Simulation summary

Calculations on Cu with optB86b-vdW yield a calculated band gap of 0.0 eV. Experiment gives Cu (Fm-3m) a band gap of 0 eV (a metal, no gap).

Calculations on ZrNi2Si2 in I4/mmm with PET-OMAD-S (machine-learned potential) yield an elastic constant C44 of 89.98 GPa, a Poisson's ratio (Hill average) of 0.324, a longitudinal speed of sound in a polycrystal of 6.258 km/s, a transverse speed of sound in a polycrystal of 3.196 km/s and an elastic Debye temperature of 448.6 K.

With r2SCAN+rVV10, we obtain for tetragonal In2GaAlAs4 in P-42m, tetragonal an energy of formation of -0.4 eV/atom.

With HSE06@PBE, we obtain for trigonal SrMg2N2 in P-3m1, trigonal (+1.6% [11-20] uniaxial strain) a calculated smallest direct gap of 2.907 eV.

With PBEsol, we obtain for hexagonal MgB2 a volume of 9 Å³/atom. As measured, it has a volume of 9.68 Å³/atom (diffraction).

With SCC-DFTB (tight binding), we obtain for cubic C in Fd-3m, cubic (P = 16 GPa) a volume of 5 Å³/atom. Experiment gives C (Fd-3m) at ambient pressure a volume of 5.67 Å³/atom (diffraction).

Calculations on antifluorite Li2O (+2% biaxial strain parallel to (001)) with PBEsol yield a density of 1.991 g/cm³, a mean distance to the nearest neighbour of 2.008 Å, a shortest distance from Li to its first shell of neighbours of 2.008 Å, a longest distance from Li to its first shell of neighbours of 2.008 Å and a strain normal to the (001) plane of -0.402 %. In experiments on unstrained Li2O (Fm-3m), the density is 2 g/cm³ (293 K).

With PBEsol, we obtain for tetragonal Cu3TaS4 in I-42m, tetragonal a volume of 18 Å³/atom.

Calculations on cubic Ca3SbCl3 in Pm-3m, cubic with LDA (remark: without LO-TO splitting) yield a top optical phonon of 275 cm-1.

With PBEsol, we obtain for trigonal CoAgAl3 in P3m1, trigonal a resistivity times mean free path, ρλ (in the basal plane) of 13.74 10⁻¹⁶ Ω m², a resistivity times mean free path, ρλ (along c) of 27.33 10⁻¹⁶ Ω m², a Poisson's ratio (Hill average) of 0.256, a longitudinal speed of sound in a polycrystal of 6.402 km/s, a transverse speed of sound in a polycrystal of 3.668 km/s and an elastic Debye temperature of 490.7 K.

Calculations on BSb in F-43m with PBEsol yield a highest zone-centre vibration of the computed cell of 623.1 cm⁻¹, a Poisson's ratio (Hill average) of 0.182, a longitudinal speed of sound in a polycrystal of 5.995 km/s, a transverse speed of sound in a polycrystal of 3.739 km/s and an elastic Debye temperature of 468.7 K.

With HSE06@PBE, we obtain for rock-salt CsBr in Fm-3m a calculated smallest direct gap of 5.558 eV. In experiments on CsBr (Pm-3m), the band gap is 7.3 eV.

With MACE-MPA-0 (machine-learned potential), we obtain for tetragonal HfTaC2 in P4/mmm, tetragonal a shear modulus (Hill average) of 230.5 GPa, a Young's modulus (Hill average) of 560.5 GPa, an elastic constant C11 of 633.8 GPa, an elastic constant C12 of 214.1 GPa, an elastic constant C13 of 145.6 GPa and an elastic constant C33 of 679.3 GPa. When HfTaC2 (alloy, Fm-3m) is measured, the Young's modulus is 523.8 GPa.

Calculations on rhombohedral Li3In2 in R-3m, rhombohedral with r2SCAN yield a volume of 19 Å³/atom. In the lab, it shows a volume of 19.18 Å³/atom (diffraction).

With PET-OMAD-S (machine-learned potential), we obtain for tetragonal Ti2VCN2 in I4mm, tetragonal an energy of formation of -1.4 eV/atom.

With PBEsol, we obtain for sulvanite Cu3NbSe4 in P-43m, cubic a static permittivity of 8.

Calculations on calcite CaCO3 in R-3c, rhombohedral with HSE06@PBE yield a calculated smallest direct gap of 7.382 eV.

With PBEsol, we obtain for trigonal Pb2MgS3 in P-3m1, trigonal a bulk modulus of 65 GPa.

With PBEsol, we obtain for rocksalt SnTe (P = 6 GPa) (remark: doubtful) a mean Grüneisen parameter at 300 K of 1.460.

Calculations on AlB2-type YB2 in P6/mmm (+1.5% biaxial strain in the (10-10) plane, other dimensions held) with PET-MAD-S 1.6 (machine-learned potential) yield an energy relative to the unstrained cell of 6.340 meV/atom and a mean in-plane stress, positive in tension of 5.349 GPa.

Calculations on α-Ga2O3 in R-3c, rhombohedral (P = 6 GPa) with HSE06@PBE yield a calculated band gap of 4.7 eV. Measurements on Ga2O3 (α, corundum, R-3c) at ambient pressure find a band gap of 5.1 eV.

With PBE, we obtain for hcp Re in P63/mmc (+2.4% biaxial strain in the (0001) plane, other dimensions held) (remark: without LO-TO splitting) a top optical phonon of 93 cm-1.

Calculations on trigonal AgCuSn2 in P-3m1, trigonal with revPBE yield a lowest optical phonon at the zone centre (negative if imaginary) of 89.40 cm⁻¹.

With vdW-DF2, we obtain for GaP (P = 0.5 GPa) a calculated band gap of 1.7 eV. Experiment gives GaP (zinc blende, F-43m) at ambient pressure a band gap of 2.26 eV (indirect).